DFT results

trigonal Ag3MgY2 [P-3m1] by r2SCAN meta-GGA → bulk elastic modulus 70 GPa
tetragonal In5Hf2 [P4/mbm] by r2SCAN meta-GGA → bulk elastic modulus 82 GPa
Y6C3Te2 [C2/m] by r2SCAN meta-GGA → bulk elastic modulus 77 GPa
Ag2PbO2 [C2/c] by r2SCAN meta-GGA → bulk elastic modulus 48 GPa
Tl2HfTe3 [P21/m] by r2SCAN meta-GGA → bulk elastic modulus 24 GPa
cubic ZnS by r2SCAN+rVV10 → bulk elastic modulus 81 GPa; vs observed: bulk modulus = 77.1 GPa
hexagonal PbHgLa [P63/mmc] by r2SCAN meta-GGA → bulk elastic modulus 55 GPa
trigonal In2Ca2S5 [P-3m1] by r2SCAN meta-GGA → bulk elastic modulus 32 GPa
wolframite-type WMgO4 [P2/c] by r2SCAN meta-GGA → bulk elastic modulus 150 GPa; vs observed: bulk modulus = 160 GPa (wolframite, powder, high-pressure x-ray diffraction)
orthorhombic GaHf3O [Cmcm] by DFT (PBEsol) → bulk elastic modulus 167 GPa
triclinic CrBaP2O7 [P-1] by r2SCAN+U → bulk elastic modulus 61 GPa
cubic YbB12 [Fm-3m] by r2SCAN meta-GGA → bulk elastic modulus 215 GPa; vs observed: bulk modulus = 201.5 GPa (single crystal, 0 K, ultrasonic pulse-echo)
L12 Rh3Ti by r2SCAN meta-GGA → bulk elastic modulus 253 GPa
tetragonal In3CuSb2Te2 [P-4m2] by r2SCAN meta-GGA → bulk elastic modulus 46 GPa
monoclinic Hf2Sb3Te [P21/m] by r2SCAN+rVV10 → bulk elastic modulus 82 GPa
orthorhombic In2Pt2Sc [Pmmn] by r2SCAN+rVV10 → bulk elastic modulus 125 GPa